{"formula": "ordered ZnS₀.₅Se₀.₅", "sg": "#115", "case": "with -0.8% equibiaxial strain applied parallel to (001)", "xc": "PBEsol+D3(BJ)", "computed widest gap near the Fermi level [eV]": 1.546, "computed gap between filled and empty levels [eV]": 1.546}
{"formula": "hexagonal perovskite RbNiCl₃", "xc": "DFT-HSE06", "computed widest gap near the Fermi level [eV]": 3.991, "computed gap between filled and empty levels [eV]": 3.991, "largest spin moment on one atom [μB]": 1.625, "observed": "ordered moment 1.5 μB (hexagonal, for Ni, 4.2 K)"}
{"formula": "GeSb₂Te₄", "case": "Pb(Sb) center (site 2 of 2) in a sheet, x_Pb = 25%", "xc": "rSCAN", "computed widest gap near the Fermi level [eV]": 0.807, "computed gap between filled and empty levels [eV]": 0.000}
{"formula": "ordered In₁.₅Al₀.₅O₃", "sg": "#146", "case": "neutral Al(In) center (site 1 of 3), 40-atom supercell", "xc": "HSE06@PBE", "computed widest gap near the Fermi level [eV]": 3.522, "computed gap between filled and empty levels [eV]": 3.522}
{"formula": "TiSiC₂", "sg": "#186", "case": "Sc(Ti) center, 1 in every 8 substituted", "xc": "LAK", "computed widest gap near the Fermi level [eV]": 1.396, "computed gap between filled and empty levels [eV]": 0.000}
{"formula": "LaTaO₄", "sg": "#36", "xc": "DFT-PBEsol", "computed widest gap near the Fermi level [eV]": 3.332, "computed gap between filled and empty levels [eV]": 3.332}
{"formula": "ZrSnS₄", "sg": "#7", "xc": "DFT-PBEsol", "computed widest gap near the Fermi level [eV]": 0.282, "computed gap between filled and empty levels [eV]": 0.282}
{"formula": "ScGe2NbO8", "sg": "I-4", "case": "neutral Nb-on-Ge antisite (site 2 of 2), 24-atom cell", "xc": "DFT-PBE", "computed widest gap near the Fermi level [eV]": 2.763, "computed gap between filled and empty levels [eV]": 0.000}
{"formula": "benitoite (BaTiSi₃O₉)", "case": "neutral Tiᵢ center, 28-atom supercell", "xc": "DFT-r2SCAN", "computed widest gap near the Fermi level [eV]": 3.330, "computed gap between filled and empty levels [eV]": 0.083}
{"formula": "As4S3Se3", "case": "neutral Se vacancy (site 3 of 3) in a sheet, 30-atom cell", "xc": "DFT-HSE06", "computed widest gap near the Fermi level [eV]": 1.614, "computed gap between filled and empty levels [eV]": 1.614}
{"formula": "AlBN₂", "sg": "#6", "case": "C(N) center (4-fold site), 1 in every 16 substituted", "xc": "HSE06@PBE", "computed widest gap near the Fermi level [eV]": 1.259, "computed gap between filled and empty levels [eV]": 1.259, "net spin moment of the cell [μB]": 1, "largest spin moment on one atom [μB]": 0.195}
{"formula": "ordered In₀.₂₅Ga₀.₇₅N", "sg": "#186", "xc": "DFT-HSE06", "computed widest gap near the Fermi level [eV]": 2.334, "computed gap between filled and empty levels [eV]": 2.334, "observed": "In0.25Ga0.75N (alloy, P63mc): band gap 2.55 eV (film, 105 nm, 295 K, optical transmission)"}